{"formula": "La2Fe5Ni12", "sg": "P63/mmc, hexagonal", "xc": "r2SCAN", "net magnetic moment [μB per atom]": 1.05}
{"formula": "BaMnO4", "sg": "I41/amd, tetragonal", "xc": "PBE", "volume [Å³ per atom]": 18.0, "experiment": "BaMnO4 (Pnma): volume = 15.10 Å³/atom (diffraction)"}
{"formula": "K4MnPtS4", "sg": "C2/c", "xc": "r2SCAN", "volume [Å³ per atom]": 25.1}
{"formula": "KZnAs", "sg": "P213, cubic", "xc": "r2SCAN+rVV10", "formation energy [eV per atom]": -0.50}
{"formula": "Na5Ag3F8", "sg": "R-3m, rhombohedral", "xc": "r2SCAN", "net magnetic moment [μB per atom]": 0.00}
{"formula": "TiNI", "sg": "Pmmn, orthorhombic", "xc": "PBE", "density [g/cm³]": 4.41, "energy above competing phases [meV/atom]": 21, "cohesive energy [eV/atom]": 5.12, "states at Fermi level [per eV per atom]": 0.02}
{"formula": "ScCrO2", "sg": "R-3m", "xc": "r2SCAN+U", "density [g/cm³]": 4.03, "energy above competing phases [meV/atom]": 197}
{"formula": "B1 ZrN", "xc": "r2SCAN+rVV10", "net magnetic moment [μB per atom]": 0.00}